* MoPd8 [I4/mmm]: r2SCAN unit-cell parameter a 8.263 angstrom, c-axis lattice parameter 3.919 angstrom, mass density 11.76 g/cm³, mean distance to the closest neighbouring atom 2.697 angstrom, smallest first-neighbour distance of molybdenum 2.711 angstrom, maximum first-shell bond length around molybdenum 2.726 angstrom
* ScFeSb [P63mc], no spin: PBEsol unit-cell parameter a 4.338 angstrom, c-axis lattice parameter 6.329 angstrom, mass density 7.166 g/cm³, mean distance to the closest neighbouring atom 2.624 angstrom
* orthorhombic Rh-Ag-Cu-Al compound Rh$_{3}$AgCu$_{2}$Al$_{2}$ [Pmmm], uniaxial strain ε = -0.8% along [010]: r2SCAN unit-cell parameter a 4.153 angstrom, unit cell dimension b 4.220 angstrom, c-axis lattice parameter 6.082 angstrom, mass density 9.310 g/cm³, mean distance to the closest neighbouring atom 2.555 angstrom, smallest first-neighbour distance of rhodium 2.523 angstrom
* hexagonal Sr$_{2}$Au$_{2}$PAs [P$\bar{6}$m2], uniaxial strain ε = -1.2% along [11$\bar{2}$0]: r2SCAN unit-cell parameter a 4.421 angstrom, c-axis lattice parameter 8.540 angstrom, mass density 7.821 g/cm³, mean distance to the closest neighbouring atom 2.786 angstrom, smallest first-neighbour distance of strontium 3.283 angstrom, maximum first-shell bond length around strontium 3.366 angstrom
* monoclinic C$_{4}$H$_{6}$ [C2/m], ε$_{biax}$ = -0.75% in the (001) plane: r2SCAN+D3(BJ) (remark: doubtful) unit-cell parameter a 7.262 angstrom, unit cell dimension b 6.148 angstrom, c-axis lattice parameter 3.973 angstrom [expt.: C4H6 (C2/m): a = 7.159, b = 6.455, c = 4.078 Å (5 K, high-resolution neutron powder diffraction, on the paper's own axes)]
* rhombohedral FeZnPb$_{2}$O$_{6}$ (iron zinc lead oxide) [R3]: r2SCAN unit-cell parameter a 5.476 angstrom, c-axis lattice parameter 14.49 angstrom, mass density 8.362 g/cm³, mean distance to the closest neighbouring atom 2.055 angstrom, smallest first-neighbour distance of oxygen 1.997 angstrom, maximum first-shell bond length around oxygen 2.442 angstrom
* SrCu2O3 [Pmmn]: PBEsol unit-cell parameter a 3.922 angstrom, unit cell dimension b 11.44 angstrom, c-axis lattice parameter 3.500 angstrom, mass density 5.559 g/cm³, mean distance to the closest neighbouring atom 2.007 angstrom, smallest first-neighbour distance of copper 1.885 angstrom
* orthorhombic In$_{2}$Al$_{2}$PAs$_{3}$ [Cmm2], ε$_{biax}$ = -1.5% in the (001) plane: HSE06 unit-cell parameter a 8.102 angstrom, unit cell dimension b 8.127 angstrom, c-axis lattice parameter 5.929 angstrom, mass density 4.588 g/cm³, mean distance to the closest neighbouring atom 2.457 angstrom, smallest first-neighbour distance of indium 2.551 angstrom
* orthorhombic TiCo$_{2}$CuAlGa [Pmm2], Pmm2 ordering, 50% unlike pairs: r2SCAN unit-cell parameter a 2.908 angstrom, unit cell dimension b 4.094 angstrom, c-axis lattice parameter 12.46 angstrom, mass density 7.300 g/cm³, mean distance to the closest neighbouring atom 2.476 angstrom
* tetragonal Sr-Ca-Ni-Sn compound SrCaNi$_{8}$Sn$_{4}$ [I422], ε$_{biax}$ = +0.8% in the (110) plane: r2SCAN unit-cell parameter a 7.741 angstrom, c-axis lattice parameter 7.813 angstrom, mass density 7.606 g/cm³, mean distance to the closest neighbouring atom 2.591 angstrom, smallest first-neighbour distance of calcium 3.031 angstrom, maximum first-shell bond length around calcium 3.086 angstrom
* La4GeSi3 [Pmm2], -1.5% biaxial strain in the (001) plane: r2SCAN unit-cell parameter a 3.965 angstrom, unit cell dimension b 4.542 angstrom, c-axis lattice parameter 11.39 angstrom, mass density 5.767 g/cm³, mean distance to the closest neighbouring atom 2.828 angstrom, smallest first-neighbour distance of lanthanum 3.122 angstrom
* Ca3Au2Zn2Sb4 [P-3m1]: r2SCAN unit-cell parameter a 4.588 angstrom, c-axis lattice parameter 15.57 angstrom, mass density 6.622 g/cm³, mean distance to the closest neighbouring atom 2.857 angstrom, smallest first-neighbour distance of antimony 2.664 angstrom, maximum first-shell bond length around antimony 2.771 angstrom
* trigonal Hf$_{2}$ZrNbS$_{8}$ (hafnium zirconium niobium sulfide) [P3m1], uniaxial strain ε = -0.8% along [1$\bar{1}$00]: r2SCAN+D3(BJ) unit-cell parameter a 3.553 angstrom, c-axis lattice parameter 23.43 angstrom, mass density 5.144 g/cm³, mean distance to the closest neighbouring atom 2.519 angstrom, smallest first-neighbour distance of zirconium 2.536 angstrom, maximum first-shell bond length around zirconium 2.542 angstrom
* cubic Ce-Pt-In compound CePt$_{4}$In [F$\bar{4}$3m]: r2SCAN unit-cell parameter a 7.622 angstrom, mass density 15.53 g/cm³, mean distance to the closest neighbouring atom 2.841 angstrom, smallest first-neighbour distance of cerium 3.161 angstrom, maximum first-shell bond length around cerium 3.300 angstrom
* monoclinic PtNb$_{2}$Se$_{6}$ (platinum niobium selenide) [C2/m], ε$_{biax}$ = +1.6% in the (010) plane: r2SCAN+D3(BJ) unit-cell parameter a 12.74 angstrom, unit cell dimension b 3.368 angstrom, c-axis lattice parameter 10.59 angstrom, mass density 6.981 g/cm³, mean distance to the closest neighbouring atom 2.531 angstrom, smallest first-neighbour distance of selenium 2.458 angstrom
* trigonal Co$_{3}$Ni$_{5}$Ge$_{4}$ (cobalt nickel germanide) [P3m1]: r2SCAN (remark: doubtful: the cells may be in different spin or electronic states, so their differences needn't come from the stated change) unit-cell parameter a 3.962 angstrom, c-axis lattice parameter 10.04 angstrom, mass density 9.253 g/cm³, mean distance to the closest neighbouring atom 2.361 angstrom
* rhombohedral RuZrNbN$_{2}$ (ruthenium zirconium niobium nitride) [R3m], uniaxial strain ε = -3% along [0001]: r2SCAN unit-cell parameter a 3.159 angstrom, c-axis lattice parameter 21.32 angstrom, mass density 8.467 g/cm³, mean distance to the closest neighbouring atom 2.137 angstrom, smallest first-neighbour distance of ruthenium 2.022 angstrom, maximum first-shell bond length around ruthenium 2.022 angstrom
* monoclinic C$_{26}$H$_{16}$O$_{2}$ [P2$_{1}$/c], ε$_{biax}$ = +1% in the (010) plane: r2SCAN+D3(BJ) unit-cell parameter a 17.82 angstrom, unit cell dimension b 7.306 angstrom, c-axis lattice parameter 6.616 angstrom, mass density 1.405 g/cm³, mean distance to the closest neighbouring atom 1.164 angstrom, smallest first-neighbour distance of carbon 1.077 angstrom [expt.: C26H16O2 (P21/c): a = 17.914, b = 7.661, c = 6.658 Å (single crystal, 296 K, single-crystal X-ray diffraction, on the paper's own axes)]
* cubic Pt-Ni compound Pt$_{7}$Ni [Fm$\bar{3}$m], uniaxial strain ε = -1% along [111]: PBEsol unit-cell parameter a 7.746 angstrom, mass density 20.36 g/cm³, mean distance to the closest neighbouring atom 2.726 angstrom, smallest first-neighbour distance of platinum 2.726 angstrom, maximum first-shell bond length around platinum 2.751 angstrom, average transverse strain 0.356 %
* eta2-AlCu: r2SCAN unit-cell parameter a 11.97 angstrom, unit cell dimension b 4.059 angstrom, c-axis lattice parameter 6.846 angstrom, mass density 5.497 g/cm³, mean distance to the closest neighbouring atom 2.448 angstrom, β angle of the conventional unit cell 124.7 ° [expt.: density 5.31 g/cm³ (η)]
* tetragonal Mg-Sc-Ru compound MgSc$_{2}$Ru [P4/mmm]: r2SCAN unit-cell parameter a 3.248 angstrom, c-axis lattice parameter 7.664 angstrom, mass density 4.421 g/cm³, mean distance to the closest neighbouring atom 2.875 angstrom
* triclinic C$_{4}$H$_{20}$Cl$_{6}$Ir$_{2}$O$_{6}$ [P$\bar{1}$], at p = 2 GPa: HSE06+D3 unit-cell parameter a 6.897 angstrom, unit cell dimension b 7.298 angstrom, c-axis lattice parameter 8.206 angstrom, mass density 3.285 g/cm³, mean distance to the closest neighbouring atom 1.277 angstrom, smallest first-neighbour distance of iridium 2.042 angstrom [expt.: C4H20Cl6Ir2O6 (P-1): a = 7.144, b = 7.488, c = 8.636 Å (single crystal, 100 K, single-crystal X-ray diffraction, on the paper's own axes)]
* trigonal Hf$_{4}$ZrS$_{8}$Te$_{2}$ [P3m1]: rVV10 unit-cell parameter a 3.725 angstrom, c-axis lattice parameter 30.42 angstrom, mass density 5.983 g/cm³, mean distance to the closest neighbouring atom 2.619 angstrom
* rhombohedral Nb-Pt-Co compound Nb$_{2}$PtCo$_{3}$ [R$\bar{3}$m], uniaxial strain ε = -1% along [1$\bar{1}$00]: r2SCAN unit-cell parameter a 4.741 angstrom, c-axis lattice parameter 12.30 angstrom, mass density 11.53 g/cm³, mean distance to the closest neighbouring atom 2.518 angstrom, smallest first-neighbour distance of niobium 2.765 angstrom, maximum first-shell bond length around niobium 3.019 angstrom